formula  space group  functional  V/N [Å³/atom]  experimental value
Ba2BiTaO6  C2/m, no. 12  r2SCAN  15.8  -
Y2CuSe  R-3m, no. 166  r2SCAN  23.8  -
MgV6O5F19  P1, no. 1  r²SCAN+U  12.9  -
LiC3O3N3H3Cl  R3m, no. 160  r2SCAN  11.7  volume 11.57 Å³/atom (298 K, diffraction)
V2ZnC MAX phase  -  r2SCAN  11.8  -
Ta2Ni3Ga  P6_3/mmc, no. 194  r2SCAN  13.2  -
Ca2NiAlO5  Ima2, no. 46  r2SCAN  11.5  -
Ni3Sn4  C2/m, no. 12  PBEsol  17.5  volume 17.86 Å³/atom (diffraction)
InAl2P3  Imm2, no. 44  r2SCAN  22.1  -
Mg2ScSbO6  R3, no. 146  r2SCAN  11.1  -
Nd10In3Te3  P-62m, no. 189  r2SCAN  31.4  -
Cr6O11  P-1, no. 2  r²SCAN+U  9.6  -